Computed values

As measured, MnFe2Si (Fm-3m) has a volume of 10.92 Å³/atom (diffraction). MnFe2Si (Fm-3m) was studied in PET-OMat-S (machine-learned potential), where its atomic volume equals 10.9 Å³/atom.
SrGaGeH (P3m1) (-1% biaxial strain in the (10-10) plane) was studied in GGA-PBEsol, where its atomic volume equals 18.9 Å³/atom.
Within optB88-vdW, PdNiAs (P-62m) is found to have an atomic volume of 14.5 Å³/atom.
Within PET-MAD-S 1.6 (machine-learned potential), B2 CoAl (Pm-3m, no. 221) ((110) plane strained biaxially by +0.5%) is found to have an atomic volume of 11.3 Å³/atom.
MnHgSSe (P3m1) was studied in PET-OMat-S (machine-learned potential), where its atomic volume equals 26.4 Å³/atom.
When unstrained MoN (P63mc) is measured, the volume is 10.01 Å³/atom (diffraction). Within GGA-PBEsol, MoN (P63/mmc, no. 194) (ε_[11-20] = +1.6%, uniaxial) is found to have an atomic volume of 9.9 Å³/atom.
PbSiGe2 (P-4m2, no. 115) ((001) plane strained biaxially by -1%) was studied in rev-vdW-DF2, where its atomic volume equals 26.7 Å³/atom.
W4S3Se4Te (Cm) was studied in PET-OMAD-S+D3(BJ) (machine-learned potential), where its atomic volume equals 18.6 Å³/atom.
SiSSe (P3m1, no. 156) was studied in PBE+D3(BJ), where its atomic volume equals 19.3 Å³/atom.
ordered In0.8Ga0.2Sb (Imm2, no. 44) was studied in PET-OMAD-S (machine-learned potential), where its atomic volume equals 33.3 Å³/atom.
As measured, Nb5Si3 (I4/mcm) has a volume of 16.03 Å³/atom (diffraction). Within CHGNet 0.3.0 (machine-learned potential), Nb5Si3 (I4/mcm, no. 140) is found to have an atomic volume of 16.3 Å³/atom.
Within PET-OMat-S (machine-learned potential), MnNbGa2 (Pmn21) (remark: not the ground state) is found to have an atomic volume of 15.3 Å³/atom.
Within Stillinger-Weber (force field), Cd6TeS3Se2 (Cm, no. 8) is found to have an atomic volume of 27.2 Å³/atom.
Within PET-MAD-S 1.6 (machine-learned potential), Pd2Na (P63/mmc, no. 194) is found to have an atomic volume of 17.7 Å³/atom.
As measured, unstrained SrTiO3 (Pm-3m) has a volume of 11.85 Å³/atom (diffraction). Within GGA-PBE, cubic SrTiO3 (ε_[001] = +0.5%, uniaxial) is found to have an atomic volume of 12.3 Å³/atom.
AgBiO2 (P4mm) (at 6 GPa) was studied in PBE+D3(BJ), where its atomic volume equals 14.0 Å³/atom.
MgMn3Te4 (P-4m2) was studied in LDA, where its atomic volume equals 29.6 Å³/atom.
Hf2SSe2Te (P3m1) was studied in PBE+D3(BJ), where its atomic volume equals 24.5 Å³/atom.
Measurements on SnO2 (P42/mnm) find a volume of 11.92 Å³/atom (diffraction). anatase-type SnO2 (I41/amd) was studied in GGA-PBEsol, where its atomic volume equals 13.8 Å³/atom.
Within PET-OMat-S (machine-learned potential), ordered Cd0.5Zn0.5O (R3m, no. 160) (ε_[0001] = +3%, uniaxial) is found to have an atomic volume of 14.7 Å³/atom.
Within PET-OMAD-S+D3(BJ) (machine-learned potential), InGaSeTe (Cm) is found to have an atomic volume of 27.6 Å³/atom.
Measurements on unstrained YbMg2Bi2 (P-3m1) find a volume of 29.57 Å³/atom (173 K, diffraction). YbMg2Bi2 (P-3m1, no. 164) ((0001) plane strained biaxially by -1.2%) was studied in SevenNet-0 (machine-learned potential), where its atomic volume equals 30.4 Å³/atom.
In experiments on unstrained InBi (P4/nmm), the volume is 29.88 Å³/atom (diffraction). Within GGA-PBE, InBi (P4/nmm, no. 129) ((001) plane strained biaxially by +1.5%) is found to have an atomic volume of 31.3 Å³/atom.
As measured, Co (Fm-3m) has a volume of 11.13 Å³/atom (diffraction). face-centered cubic Co was studied in vdW-DF, where its atomic volume equals 11.4 Å³/atom.